r2SCAN+rVV10 run on tetragonal AgAl2AsSe2 (space group I-4m2) finished: atomic volume = 24 Å³/atom
revTPSS run on LaFeB (space group I4/mmm) finished: atomic volume = 18 Å³/atom
DFT-r2SCAN run on monoclinic K3LiIrO4 (space group C2/c) finished: atomic volume = 16 Å³/atom
r2SCAN+rVV10 run on orthorhombic ZnBeO2 (space group Pna2_1) finished: atomic volume = 9 Å³/atom
DFT-r2SCAN run on cubic Mo7Tc (space group Im-3m) finished: atomic volume = 15 Å³/atom
DFT-r2SCAN run on TiW2Re (space group F-43m) finished: atomic volume = 15 Å³/atom
DFT-r2SCAN run on orthorhombic TiVB3 (space group Cmcm) finished: atomic volume = 9 Å³/atom
DFT-r2SCAN run on hexagonal Pr3TiSb5 (space group P6_3/mcm) finished: atomic volume = 27 Å³/atom; vs observed: volume = 26.33 Å³/atom (295 K, diffraction)
r2SCAN+rVV10 run on tetragonal CaSnSe2 (space group P4/mmm) finished: atomic volume = 26 Å³/atom
r2SCAN+U+rVV10 run on monoclinic Gd2MoO6 finished: atomic volume = 13 Å³/atom
r2SCAN+D4 run on rhombohedral Zr2AsTe2 (space group R-3m) finished: atomic volume = 26 Å³/atom
r2SCAN+rVV10 run on rhombohedral Sr3(AsO4)2 (space group R-3m) finished: atomic volume = 14 Å³/atom
DFT-r2SCAN run on monoclinic Sr2Ta2O7 (space group C2/m) finished: atomic volume = 18 Å³/atom; vs observed: Sr2Ta2O7 (Cmc21): volume = 13.84 Å³/atom (diffraction)
r2SCAN+U run on triclinic Mg5O2(AsO4)2 (space group P-1), without spin polarization finished: atomic volume = 12 Å³/atom
DFT-r2SCAN run on rhombohedral Sc4Ni3Ga (space group R-3m) finished: atomic volume = 16 Å³/atom
DFT-r2SCAN run on hexagonal BaZnOSe (space group P6_3mc) finished: atomic volume = 23 Å³/atom
DFT-r2SCAN run on cubic Sr3CdO4 (space group Pm-3m) finished: atomic volume = 16 Å³/atom
DFT-PBEsol run on trigonal GaSiO3 (space group P-31m) finished: atomic volume = 11 Å³/atom
DFT-r2SCAN run on monoclinic RbAlP (space group C2/m) finished: atomic volume = 26 Å³/atom
DFT-r2SCAN run on rhombohedral Ag2Ta4O11 (space group R-3c) finished: atomic volume = 12 Å³/atom
DFT-r2SCAN run on monoclinic LiTi2S4 (space group C2/m) finished: atomic volume = 18 Å³/atom
r2SCAN+rVV10 run on orthorhombic Li2(OH)I (space group Pnma) finished: atomic volume = 19 Å³/atom; vs observed: volume = 19.12 Å³/atom (diffraction)
DFT-r2SCAN run on orthorhombic LiSc5Cd6 (space group Immm) finished: atomic volume = 21 Å³/atom
DFT-r2SCAN run on triclinic NaBa6 (space group P-1) finished: atomic volume = 64 Å³/atom